First-principles data

Q: What does PBEsol give for AlSb (-3% uniaxial deformation along [110])?
A: The Hill-averaged shear modulus G_H is 29.12 GPa, the Young's modulus (Voigt–Reuss–Hill average) is 74.74 GPa, the total energy per atom referenced to zero strain is 6.843 meV/atom, the uniaxial tensile stress (negative in compression) is -2.476 GPa and the isotropic Poisson ratio (VRH) is 0.283.
Measurements on unstrained AlSb (F-43m) find a shear modulus of 32.5 GPa (isotropic average) and a Poisson's ratio of 0.26 (polycrystal, 298 K). Measurements on unstrained AlSb (zincblende, F-43m) find a Young's modulus of 79.4 GPa (isotropic polycrystal average).

Q: What does PBEsol give for TiSiC2 [P3m1, no. 156] (remark: doubtful)?
A: The m_e* is 0.25 m0.

Q: What does PBEsol give for TaMo3 [P4/mmm, no. 123] (remark: doubtful)?
A: The DOS near E_F (about ±0.2 eV) is 0.512 states/eV per atom and the mean Fermi velocity ⟨v_F⟩ is 6.815 10⁵ m/s.

Q: What does PBE give for rock-salt ZnO?
A: The bulk modulus K is 166 GPa.
In the lab, it shows a bulk modulus of 194 GPa (powder, 300 K, high-pressure X-ray diffraction).

Q: What does PBE+D3 give for cubic BN (+3% biaxial strain parallel to (110), zero out-of-plane strain)?
A: The m_e* is 0.39 m0.

Q: What does PBEsol give for Ga3NP2 [I-4m2, no. 119] (biaxially strained by +0.75% in the (001) plane)?
A: The V/N is 17 Å3/atom.

Task: estimate the PET-OMat-S (machine-learned potential) result for InP.
Answer: V/N 26 Å3/atom
As measured, it has a volume of 25.27 Å³/atom (diffraction).

Task: estimate the PBEsol result for NiAg3 [P-6m2, no. 187].
Answer: Debye characteristic temperature from elastic data 280.2 K and spin polarization near the Fermi level -28.87 %